| formula | symmetry | system | functional | remark | result | experimental value |
|---|---|---|---|---|---|---|
| HfTi2N3 | P4/nmm | S substituting for N (next to 6 Ti), substitution level 1/24 | r2SCAN meta-GGA | - | lattice constant a 3.100 Å; lattice constant c 13.15 Å; mean distance from the doped site to its 6 nearest neighbours 2.365 Å; change in volume per atom 2.146 % | - |
| SnSi8C | P1 | As substituting for Si (site 1 of 8), substitution level 1/32 | r2SCAN meta-GGA | - | lattice constant a 3.771 Å; lattice constant b 5.322 Å; lattice constant c 10.06 Å; mean distance from the doped site to its 4 nearest neighbours 2.505 Å; change in volume per atom 0.269 % | - |
| Nb5Se4 | I4/m | Br substituting for Se, substitution level 1/12 | r2SCAN meta-GGA | - | lattice constant a 9.962 Å; lattice constant c 3.442 Å; mean distance from the doped site to its 6 nearest neighbours 2.914 Å; change in volume per atom 0.185 % | - |
| Ti4CuBi2 | I4/mcm | - | r2SCAN meta-GGA | - | lattice constant a 10.64 Å; lattice constant c 4.821 Å; density 8.186 g/cm³; mean distance to the nearest neighbour 2.665 Å; shortest distance between two atoms 2.410 Å | - |
| Cs5HBr4 | Fmmm | - | r2SCAN meta-GGA | - | lattice constant a 7.237 Å; lattice constant b 7.238 Å; lattice constant c 35.81 Å | - |
| BaHfS3 | Cmmm | V substituting for Hf, 1 in 6 | r2SCAN meta-GGA | - | lattice constant a 6.919 Å; lattice constant b 14.49 Å; lattice constant c 4.892 Å; mean distance from the doped site to its 6 nearest neighbours 2.420 Å; change in volume per atom -2.037 % | - |
| AlB5N6 | P3m1 | - | HSE06 hybrid DFT | - | lattice constant a 2.633 Å; lattice constant c 13.10 Å | - |
| Heusler VNi2Al | - | Fe substituting for Ni, substitution level 1/16 | r2SCAN meta-GGA | doubtful | lattice constant a 5.758 Å; mean distance from the doped site to its 8 nearest neighbours 2.498 Å; change in volume per atom 0.509 % | - |
| HfTi2Al2 | - | (100) slab, thickness ≈ 7 Å, indices referred to the ordered cell | DFT (PBEsol) | - | lattice constant a 3.170 Å; lattice constant b 7.373 Å; mean distance to the nearest neighbour 2.684 Å; height between the outermost atoms 6.063 Å | - |
| marcasite-type cobalt diselenide | - | Mg substituting for Co, substitution level 1/8 | r2SCAN meta-GGA | - | lattice constant a 4.920 Å; lattice constant b 5.889 Å; lattice constant c 3.652 Å; mean distance from the doped site to its 6 nearest neighbours 2.591 Å; change in volume per atom 3.740 % | - |
| Ti6Al2N | Fm-3m | - | r2SCAN meta-GGA | - | lattice constant a 8.161 Å | - |
| Li3Tl | Fm-3m | - | r2SCAN meta-GGA | - | lattice constant a 6.640 Å | a = 6.671 Å (diffraction) |
| Sn3Ge2Si7 | Cm | - | DFT (PBEsol) | - | lattice constant a 13.39 Å; lattice constant b 4.024 Å; lattice constant c 11.54 Å; density 4.108 g/cm³; mean distance to the nearest neighbour 2.426 Å; β of the conventional cell 114.9 ° | - |
| gahnite (zinc aluminate) | - | Ga substituting for Al, substitution level 1/16 | r2SCAN meta-GGA | - | lattice constant a 8.095 Å; mean distance from the doped site to its 6 nearest neighbours 1.978 Å; change in volume per atom 0.589 % | - |
| TiMo5IrAg | Pmm2 | - | r2SCAN meta-GGA | - | lattice constant a 5.001 Å; lattice constant b 5.018 Å; lattice constant c 4.979 Å | - |
| Sr4BiP2 | I-42d | Sn substituting for Bi, 25% Sn | r2SCAN meta-GGA | - | lattice constant a 9.626 Å; lattice constant c 9.488 Å; mean distance from the doped site to its 8 nearest neighbours 3.455 Å; change in volume per atom -0.219 % | - |
| La3CoBi | R-3m | - | r2SCAN meta-GGA | - | lattice constant a 7.517 Å; lattice constant c 9.202 Å | - |
| Sc3Pd2Cu | P-3m1 | - | r2SCAN meta-GGA | - | lattice constant a 4.632 Å; lattice constant c 11.37 Å; density 6.467 g/cm³; mean distance to the nearest neighbour 2.825 Å; shortest distance between two atoms 2.817 Å | - |
| K3Ag3As2 | R-3m | Ge substituting for As, substitution level 1/8 | r2SCAN meta-GGA | - | lattice constant a 5.979 Å; lattice constant c 21.52 Å; mean distance from the doped site to its 3 nearest neighbours 2.580 Å; change in volume per atom 0.203 % | - |
| Na2AgPbCl6 | R3 | - | r2SCAN meta-GGA | - | lattice constant a 6.926 Å; lattice constant c 18.87 Å | - |
| RbTlI2 | R-3m | Pb substituting for Tl, substitution level 1/7 | HSE06 hybrid DFT | - | lattice constant a 5.230 Å; lattice constant c 24.34 Å; mean distance from the doped site to its 6 nearest neighbours 3.547 Å; change in volume per atom -0.463 % | - |
| InNbO4 | P2/c | Tl substituting for In, 1 in 4 | r2SCAN meta-GGA | - | lattice constant a 4.889 Å; lattice constant b 5.824 Å; lattice constant c 5.173 Å; mean distance from the doped site to its 6 nearest neighbours 2.244 Å; change in volume per atom 1.457 % | - |
| Hf2CSe | R3m | Mo substituting for Hf (site 1 of 2), substitution level 1/14 | r2SCAN meta-GGA | - | lattice constant a 3.417 Å; lattice constant c 18.77 Å; mean distance from the doped site to its 3 nearest neighbours 2.194 Å; change in volume per atom 0.011 % | - |
| uranium monobismuthide | Fm-3m | - | DFT (PBEsol) | - | lattice constant a 6.242 Å; density 12.21 g/cm³; mean distance to the nearest neighbour 3.121 Å; mean distance from U to its 6 nearest neighbours 3.121 Å | a = 6.377 Å (NaCl type), density = 11.52 g/cm³ (sodium chloride structure) |
| V2MoRu | P4/mmm | Ag substituting for Ru, substitution level 1/8 | r2SCAN meta-GGA | - | lattice constant a 4.281 Å; lattice constant c 3.030 Å; mean distance from the doped site to its 8 nearest neighbours 2.683 Å; change in volume per atom 0.823 % | - |
| WMo2C3 | P-62m | N substituting for C, 1 in 18 | r2SCAN meta-GGA | - | lattice constant a 5.038 Å; lattice constant c 2.823 Å; mean distance from the doped site to its 6 nearest neighbours 2.196 Å; change in volume per atom -0.222 % | - |
| RuFeP2 | Pmc2_1 | Mn substituting for Fe, substitution level 1/8 | DFT (PBEsol) | - | lattice constant a 3.025 Å; lattice constant b 5.980 Å; lattice constant c 5.316 Å; mean distance from the doped site to its 6 nearest neighbours 2.275 Å; change in volume per atom -0.006 % | - |
| KZrTe2 | - | (11-20) film, about 8 Å thick (on the ordered crystal's own axes) | DFT (PBEsol) | - | lattice constant a 7.023 Å; lattice constant b 8.790 Å; mean distance to the nearest neighbour 2.957 Å; height between the outermost atoms 6.890 Å | - |
| HfFe5B2 | Immm | - | DFT (PBEsol) | - | lattice constant a 3.147 Å; lattice constant b 6.448 Å; lattice constant c 8.319 Å | - |
| Ti5Ru6Zn | C2/m | Mn substituting for Ti (site 2 of 3), 1 in 10 | DFT (PBEsol) | - | lattice constant a 7.415 Å; lattice constant b 12.78 Å; lattice constant c 4.285 Å; mean distance from the doped site to its 14 nearest neighbours 2.773 Å; change in volume per atom -0.911 % | - |
| Ba5La3S8 | R-3m | Sr substituting for Ba (site 2 of 3), substitution level 1/10 | r2SCAN meta-GGA | - | lattice constant a 8.692 Å; lattice constant c 21.51 Å; mean distance from the doped site to its 6 nearest neighbours 2.998 Å; change in volume per atom -1.103 % | - |
| HfZnAl2 | P4/mmm | Cd substituting for Zn, substitution level 1/8 | r2SCAN meta-GGA | - | lattice constant a 4.067 Å; lattice constant c 4.002 Å; mean distance from the doped site to its 12 nearest neighbours 2.902 Å; change in volume per atom 1.288 % | - |